Simulation summary

cubic Li₃Sb (space group Fm3̄m, #225), (001) in-plane biaxial strain of +1% by HSE06 => theoretical energy band gap 1.12 eV [lab value: unstrained Li3Sb (β, Fm-3m): band gap 1.25 eV]
monoclinic Ta₂VCo₂Cu (space group C2/m, #12) by HSE06 (remark: without LO-TO splitting) => highest phonon wavenumber at q = 0 (without LO–TO splitting) 355 cm-1
monoclinic Ag₂Te₂S (space group C2/m, #12) by GGA-PBEsol => atomic volume 26.1 Å³ per atom
trigonal Ge₂S₂SeTe (space group P3m1, #156) by r²SCAN+rVV10 (remark: without LO-TO splitting) => highest phonon wavenumber at q = 0 (without LO–TO splitting) 374 cm-1
tetragonal NiSi (space group P4/nmm, #129) by HSE06 => formation enthalpy -0.48 eV per atom [lab value: NiSi (Pnma): formation enthalpy -83.9 kJ/mol (298 K)]
orthorhombic Al₂B₃N₄As (space group Imm2, #44) by r²SCAN => atomic volume 9.1 Å³ per atom
triclinic NBrCl (space group P1̄, #2), (100) in-plane biaxial strain of +1.6% by rVV10 => atomic volume 27.0 Å³ per atom
tetragonal CaZrP (space group P4/nmm, #129) by OFR2 => theoretical energy band gap 0.00 eV
CsRbNaAlH6 (space group F-43m) by HSE06 (remark: doubtful: it includes the strain energy of another functional's geometry) => energy of mixing ΔE_mix (reference states: Rb₂NaAlH₆ and Cs₂NaAlH₆, both in space group Fm3̄m) 3.455 meV/atom
tetragonal Ag₃Co (space group I4/mmm, #139) by LDA (remark: not the ground state; doubtful: it includes the strain energy of another functional's geometry) => formation enthalpy 0.42 eV per atom
tetragonal HfCo₂B₂ (space group I4/mmm, #139) by r²SCAN => lowest Γ-point phonon frequency excluding acoustic modes (imaginary reported as negative) 173.8 cm-1
tetragonal Al₄PBiSb₂ (space group P4̄m2, #115) by HSE06 => theoretical energy band gap 1.08 eV
hexagonal RbH (space group P6₃/mmc, #194) by HSE06 => theoretical minimum direct energy gap 3.773 eV [lab value: RbH (Fm-3m): optical gap 4.91 eV (at an unstated temperature, by optical transmission)]
Lu3CuO6 (space group P-1) by N12 (remark: without LO-TO splitting) => highest phonon wavenumber at q = 0 (without LO–TO splitting) 645 cm-1
CuIrNi2Al4 (space group Pmm2) by MACE-MPA-0 (machine-learned potential) => compression modulus 181 GPa
rhombohedral InAlN₂ (space group R3̄m, #166), (0001) in-plane biaxial strain of +2.4% by r²SCAN => energy relative to the unstrained structure 18.63 meV/atom, direction-averaged in-plane stress σip (positive for tension) 11.72 GPa